DFT results

Compound	Symmetry	Method	Remark	Mean atomic volume [Å^3/atom]	experiment
Ra	Im-3m	PET-MAD-S 1.6 (machine-learned potential)	-	75.6	volume 68.22 Å³/atom (diffraction)
Ga4Al2P5N	C2	r²SCAN	-	18.4	-
SbAs3P4	P1	PET-MAD-S 1.6+D3(BJ) (machine-learned potential)	doubtful: it relaxed to a cell whose proportions differ from the given one's by over 8%	22.5	-
LaB2	Fmmm	SevenNet-0 (machine-learned potential)	-	18.3	-
GaAlP2	P-4m2	GFN1-xTB (tight binding)	-	21.9	-
δ′-dititanium nitride	-	PBEsol	-	12.3	volume 12.58 Å³/atom (diffraction)
GdCuAs2	P4/nmm	PBE	-	19.3	-
GeC7	P-43m	r²SCAN	-	7.1	-
YSc3In2N6	C2/m	PBEsol	-	12.2	-
PtCuAl4	Cmme	PBE	-	15.8	-
Ga3AlO6	R3	PBE+D3	-	9.7	-
CoAg	P-6m2	PBEsol	-	13.8	-